Computed values

At the HSE06 level, Ta_W (site 1 of 2) in Ca3WO6 (R-3, rhombohedral) (on 1 of 4 sublattice sites) shows a calculated largest energy gap near the Fermi level of 4.571 eV, a calculated E_LUMO − E_HOMO of 0.397 eV, a total spin magnetic moment of the cell of 1 μB and a largest single-site spin moment (m_max) of 0.145 μB. In experiments on undoped Ca3WO6 (P21/c), the band gap is 3.6 eV (powder, diffuse reflectance).

At the HSE06 level, α-PbO2-type SnO2 shows a calculated largest energy gap near the Fermi level of 3.217 eV and a calculated E_LUMO − E_HOMO of 3.217 eV. Experimentally, SnO2 (Pbcn) has a band gap of 3.74 eV (film, optical transmission).

At the DD-PBE0 level, N_O (site 1 of 2) in ScGe2TaO8 (I-4m2, tetragonal) (on 1 of 32 sublattice sites) shows a calculated largest energy gap near the Fermi level of 3.148 eV, a calculated E_LUMO − E_HOMO of 3.148 eV, a total spin magnetic moment of the cell of 1 μB and a largest single-site spin moment (m_max) of 0.648 μB.

At the HISS level, Ge_I (site 2 of 2) in a sheet of LiInI4O12 (on 1 of 8 sublattice sites) (remark: doubtful) shows a calculated largest energy gap near the Fermi level of 2.492 eV.